With HSE06, we obtain for a neutral Ge vacancy defect (4-fold site) in GaIr4Y2Ge3 (P-4m2) (30-atom cell, from the pure elements) (remark: doubtful: it includes the strain energy of another functional's geometry) an E_f of 1.6 eV.

With LAK, we obtain for AlZr5 (P-62m) an electronic density of states near the Fermi level (within about 0.4 eV) of 0.794 states/eV per atom.

Calculations on neutral interstitial C in InZr4Te8 (R-3m) (26-atom cell) with r²SCAN-L yield an electronic density of states near the Fermi level (within about 0.4 eV) of 0.293 states/eV per atom.

Calculations on AgPt6Zr (P4/mmm) with BEEF-vdW yield a bulk modulus B of 185 GPa.

With r²SCAN+SOC, we obtain for TiHfSi (P31m) an electronic density of states near the Fermi level (within about 0.4 eV) of 0.576 states/eV per atom.

Calculations on a freestanding sheet of SiTe (silicon monotelluride) (R-3m) (3 layers) with r²SCAN+rVV10 yield a computed band gap of 0.0 eV. Measurements on bulk SiTe (amorphous) find an optical gap of 1.24 eV (mobility edge to mobility edge transition, pump-probe reflectivity).

Calculations on Al5P3AsSb(11-20) (R3m) (4.0 Å film) with HSE06 yield a ⟨dNN⟩ of 2.342 Å, a separation of the film's two opposite outermost atomic planes of 3.102 Å and a smallest interatomic separation of 2.281 Å.

Calculations on substitutional Fe on the Pd site (site 1 of 2) in Au3Pd4Y (Pmma) (1 in 16) with HSE06 yield an electronic density of states near the Fermi level (within about 0.4 eV) of 0.258 states/eV per atom, a spin polarisation near the Fermi level of -5.99 %, a total magnetization of the cell of 3.744 μ_B and a largest local spin magnetic moment μ_spin of 3.596 μ_B.

With LDA, we obtain for a freestanding sheet of Ga3In3S2Te4 (Cm) (3 layers) a computed smallest direct gap of 0.997 eV.

Calculations on substitutional Gd on the Ta site in wolframite-type gallium tantalate (1 in 4) with SCAN+rVV10 yield a total magnetization of the cell of 5 μ_B and a largest local spin magnetic moment μ_spin of 6.765 μ_B.

Calculations on TaYN2O (Ima2) with r2SCAN yield a bulk modulus B of 219 GPa.

With HSE06, we obtain for a slab model of the (001) surface of Nb2Ta8Zr (about 7 Å thick (on the ordered crystal's own axes)) a computed band gap of 0.0 eV.

With PET-MAD-S 1.6 (machine-learned potential), we obtain for Sn substituting for Si (site 2 of 3) in CoSi4 (P3121) (1 in 24) a substitution energy E_sub of 1.0 eV.

With PBEsol, we obtain for a neutral Sc vacancy defect in SnScO2 (R-3m) (28-atom cell) an electronic density of states near the Fermi level (within about 0.4 eV) of 0.166 states/eV per atom.

With HSE06+D3(BJ), we obtain for a freestanding sheet of OsOF3 (Cmcm) (1 layer) (remark: doubtful: the average over energy may be far from the value at the Fermi level itself, and can even change the other way) an electronic density of states near the Fermi level (within about 0.2 eV) of 0.121 states/eV per atom.

With LDA, we obtain for Zn2SnCaO4 (Pmm2) (remark: doubtful: it relaxed to a cell whose proportions differ from the given one's by over 8%) a formation energy from the elements of -2.0 eV atom⁻¹.

Calculations on Ga3NPSb (C2) with HSE06 yield an electronic density of states near the Fermi level (within about 0.4 eV) of 0.094 states/eV per atom.

Calculations on a (100) film of SrMnRhGe2 (about 8 Å thick) with r2SCAN yield an electronic density of states near the Fermi level (within about 0.2 eV) of 0.518 states/eV per atom, a spin polarisation near the Fermi level of 15.91 % and a largest local spin magnetic moment μ_spin of 3.852 μ_B.

Calculations on Sn2SrBaO4 (Pmm2) with HSE06 yield a volume of 23 Å^3/atom.

With LDA, we obtain for Sn2PbS3(11-20) (P-3m1) (6.1 Å film) a vacuum work function of 4.3 eV.

Calculations on Hf3SrN4 (P63/mmc) with r2SCAN yield a unit-cell parameter a of 3.255 Å and a unit cell dimension c of 22.30 Å.

With r2SCAN, we obtain for a neutral Mo vacancy in Be12Mo (I4/mmm) (52-atom cell) an average outward breathing displacement of the defect's nearest neighbours of 0.029 Å and a maximum host-atom displacement of 0.060 Å.

Calculations on HgCdS2(11-20) (P3m1) (4.1 Å film) with HSE06 yield a valence band maximum below the vacuum level of 6.4 eV.

With PBEsol, we obtain for In2Co (I4/mcm) a bulk modulus B of 53 GPa.

Calculations on a neutral La vacancy in La2Ru3RhGe4 (P-4m2) (30-atom cell, from the pure elements) with r2SCAN yield an E_f of 4.7 eV.

Calculations on a neutral Na vacancy in Na4UO5 (I4/m) (40-atom cell, from the pure elements) with r2SCAN (remark: doubtful: it includes the strain energy of another functional's geometry) yield an E_f of 4.3 eV.

Calculations on Ga4AlMn3Co8 (Pm-3m) with PBEsol yield an electronic density of states near the Fermi level (within about 0.4 eV) of 0.702 states/eV per atom, a spin polarisation near the Fermi level of 54.09 %, a VRH shear modulus G of 86.78 GPa, a polycrystalline Young's modulus (Hill) of 229.0 GPa, a highest zone-center phonon frequency of the computed cell of 349.5 cm^-1 and a largest local spin magnetic moment μ_spin of 2.683 μ_B.

Calculations on Li substituting for Si (site 1 of 2) in alpha-Si3N4 (P31c) (1 in 24) with r²SCAN+rVV10 yield a computed largest energy gap near the Fermi level of 4.216 eV and a computed energy gap between occupied and unoccupied states of 0.388 eV. As measured, undoped Si3N4 (P31c) has an optical gap of 5.6 eV (powder, diffuse reflectance edge).

Calculations on AlInPd4La2(10-10) (P-3m1) (11.7 Å film) with WC (remark: doubtful: it includes the strain energy of another functional's geometry) yield a surface energy γ of 1.5 J m⁻².

Calculations on Ni substituting for Zn in chalcopyrite ZnGeAs2 (I-42d) (6.25% Ni) with LDA (remark: doubtful) yield a total magnetization of the cell of 0.154 μ_B and a largest local spin magnetic moment μ_spin of 0.060 μ_B.

With HSEsol, we obtain for a slab model of the (101) surface of PdNb (about 9 Å thick ({111} on the underlying cubic axes)) a computed band gap of 0.0 eV.

Calculations on ZrTiNi4Si12 (C2/m) with PBEsol yield a formation energy from the elements of -0.4 eV atom⁻¹.